First-principles data

When Cd2Hg2ZnSe2S3 (Cm) is calculated with r2SCAN, the mh* (harmonic average over directions) is 0.195 m_e and the Cd2Hg2ZnS5–Cd2Hg2ZnSe5 mixing energy (Cm endmembers as reference) is -1.450 meV/atom.
When tetragonal CoPt4Ni (P4/mmm) is calculated with EAM (force field), the K0 is 244 GPa.
We ran HSEsol on ilmenite-type ZnGeO3 and found that its calculated VBM–CBM gap is 4.2 eV.
We ran HSEsol on a hexagonal Sc3Pt2Ag3(10-10) slab (P-62m) (18.8 Å thin film) and found that its DOS within ~0.2 eV of EF is 0.533 states/eV per atom.
When strontium at the calcium position (SrCa) in tetragonal BaCaTe4 (P4/nbm) (on 1 of 8 sublattice sites) is calculated with r2SCAN, the a-axis length is 7.062 Å, the c is 8.573 Å, the average distance from the dopant site to its 8 nearest neighbors is 3.416 Å and the lattice volume change on a per-atom basis is 0.703 %.
When trigonal Hf2Pd3In (P-3m1) is calculated with BEEF-vdW, the DOS within ~0.4 eV of EF is 0.652 states/eV per atom.
When orthorhombic InGa2Sc3N6 (Amm2) is calculated with r2SCAN, the a-axis length is 4.567 Å, the b lattice parameter is 3.593 Å, the c is 18.84 Å, the volumetric mass density is 5.083 g/cm^3, the average nearest-neighbor distance is 2.052 Å and the avg. distance from Sc to its 5 NNs is 2.165 Å.
We ran PET-OMat-S (machine-learned potential) on an orthorhombic Ta2Rh3(010) slab (Fdd2) (13.1 Å thin film) and found that its γ_surf is 2.5 J/m2.
When an orthorhombic TlO4Cl(001) slab (7.5 Å thin film) is calculated with r2SCAN, the γ_surf is 0.1 J/m2.
We ran GW (G0W0 from r2SCAN) on the (111) surface of Mg8SiSn3 (Pm-3m) (3.8 Å film) and found that its calculated VBM–CBM gap is 1.2 eV.
When the (100) surface of Pd6ZnSi (I4/mmm) (6.1 Å film) is calculated with HSE03, the electron work function is 5.0 eV.
When a tetragonal In2GaP2As(100) slab (I-4m2) (4.1 Å thin film) is calculated with MVS, the VBM depth below vacuum is 5.6 eV.
When cubic TiW3 (Fm-3m) is calculated with vdW-DF-cx, the DOS within ~0.4 eV of EF is 0.803 states/eV per atom.
We ran r2SCAN on a neutral Ge-on-Br antisite (5-fold site) in Ba4GeBr4 (C2/m) (27-atom cell, from the pure elements) and found that its formation energy E_f is 4.6 eV.
When rhombohedral Sb4SiSe7S (R3m) is calculated with PBEsol+D3, the E_f is -0.3 eV/atom.
We ran PBEsol on a thin (001)-oriented layer of Zr3NbBi (thickness: approx. 11 Å, indexing: ordered cell, substitution: Sb for outermost Bi) and found that its electron work function is 4.3 eV.
We ran HISS on the (110) surface of Fr2Se3 (Cmc21) (19.5 Å film) and found that its calculated VBM–CBM gap is 2.3 eV.
We ran r2SCAN on Pt substituting for Cu (site 2 of 3) in Y6PdCu5 (Cmmm) (1 in 15) and found that its a-axis length is 4.910 Å, its b lattice parameter is 14.74 Å, its c is 6.935 Å, its average distance from the dopant site to its 14 nearest neighbors is 3.215 Å and its lattice volume change on a per-atom basis is 0.083 %.
We ran HSE06 on B substituting for N (next to 4 Hf, 1 Mo and 1 Ti) in Hf2TiMoN2 (Amm2) (1 in 8) and found that its ΔE_sub is 2.3 eV.
We ran PBEsol on arsenic at the phosphorus position (AsP) in orthorhombic LaFe2PN (Cmcm) (on 1 of 6 sublattice sites) (remark: doubtful) and found that its a-axis length is 3.751 Å, its b lattice parameter is 10.55 Å, its c is 6.735 Å, its average distance from the dopant site to its 6 nearest neighbors is 2.427 Å and its lattice volume change on a per-atom basis is 1.865 %.
We ran B1WC on Se substituting for O (site 3 of 4) in Ba2WO5 (Pnma) (1 in 20) and found that its calculated widest band gap in the vicinity of the Fermi level is 2.944 eV and its calculated energy gap between occupied and unoccupied states is 2.944 eV. Experimentally, undoped Ba2WO5 (Pnma) has a band gap of 3.9 eV (powder, UV-vis diffuse reflectance).
We ran HSE06 on the (101) surface of W6Mo (I4/mmm) (9.4 Å film) (remark: doubtful: it includes the strain energy of another functional's geometry) and found that its γ_surf is 4.4 J/m2.
We ran MS-B86bl on tetragonal Ti5Sb3 (I4/mcm) and found that its DOS within ~0.4 eV of EF is 0.936 states/eV per atom.
We ran PBEsol on a neutral zinc-site vacancy (VZn) (next to 1 Se and 3 Te) in rhombohedral Cd5Zn2Se3Te4 (R3m) (42-atom supercell) and found that its calculated widest band gap in the vicinity of the Fermi level is 0.251 eV and its calculated energy gap between occupied and unoccupied states is 0.000 eV.